formula & space group & functional & result & lab value \\
\hline
ScNbO$_{3}$ & Imm2, no. 44 & DFT (r2SCAN) & cell volume per atom 11.8 Å³ per atom & - \\
RbF & R3m & r2SCAN+rVV10 & cell volume per atom 21.7 Å³ per atom & RbF (Fm-3m): volume 22.43 Å³/atom (diffraction) \\
LiYTe$_{2}$ & I4$_{1}$/amd, no. 141 & DFT (r2SCAN) & net magnetization 0.00 μB per atom & - \\
FeCrO$_{4}$ & Pc, no. 7 & r2SCAN+U & max. atomic moment 3.86 μB; saturation magnetization 0.00 T; energy of the lowest non-ferromagnetic order relative to the ferromagnetic state -27.3 meV per magnetic atom & - \\
Fe6Rh2N & Cmmm & DFT (r2SCAN) & cell volume per atom 12.0 Å³ per atom & - \\
Mg$_{2}$MnPI$_{3}$ & Pmm2, no. 25 & DFT (r2SCAN) & ΔE$_{f}$ -0.98 eV/atom & - \\
AlPO$_{4}$ & C2, no. 5 & DFT-PBE & cell volume per atom 17.8 Å³ per atom & AlPO4 (P3121): volume 12.86 Å³/atom (diffraction) \\
CuRe$_{2}$O$_{8}$ & C2/m, no. 12 & DFT (r2SCAN) & computed bandgap energy 1.24 eV & - \\